| Compound | Symmetry | System | Functional | Remark | Result | measured |
|---|---|---|---|---|---|---|
| cadmium tin arsenide (CdSnAs2) | P-4m2, no. 115 | - | vdW-DF2 | - | volume 32.4 Å³/atom | - |
| In4Sn2TeS | I-4 | - | PBEsol | - | shear modulus (Hill average) 15.64 GPa; Young's modulus (Hill average) 41.36 GPa; elastic constant C11 50.93 GPa; elastic constant C12 33.29 GPa; elastic constant C13 31.75 GPa; elastic constant C33 53.51 GPa | - |
| scandium titanium tin nitride (ScTiSnN) | P-3m1, no. 164 | - | PET-OMAD-S (machine-learned potential) | - | elastic constant C44 77.47 GPa; Poisson's ratio (Hill average) 0.254; longitudinal speed of sound in a polycrystal 5.905 km/s; transverse speed of sound in a polycrystal 3.393 km/s; elastic Debye temperature 453.1 K | - |
| Cs2O | P42/mnm | - | PBEsol+D3(BJ) | doubtful: the gap is so narrow that the bands may be crossed or inverted | theoretical smallest direct gap 0.639 eV | Cs2O (R-3m): smallest direct gap = 2.2 eV (powder, 4.2 K, optical absorption) |
| Nb-Au compound NbAu | Pmma, no. 51 | lattice parameters set to NbPt values | LDA | - | density of states within about 0.2 eV of the Fermi level 0.671 states/eV per atom; mean Fermi velocity 4.753 10⁵ m/s | - |
| Hg2Zn2SeTe3 | P3m1, no. 156 | -2.4% (10-10) biaxial strain | r2SCAN | - | lattice constant c 14.20 Å; density 6.926 g/cm³; mean distance to the nearest neighbour 2.633 Å; shortest distance from Zn to its first shell of neighbours 2.616 Å; longest distance from Zn to its first shell of neighbours 2.687 Å; strain normal to the (10-10) plane 2.390 % | - |
| hafnium sulfide (HfS2) | Pbca, no. 61 | - | PET-MAD-S 1.6 (machine-learned potential) | - | lowest optical phonon at the zone centre (negative if imaginary) 57.31 cm⁻¹ | - |
| Fe-Ru-In compound FeRu2In | R-3m, no. 166 | - | r2SCAN | - | volume 14.8 Å³/atom | - |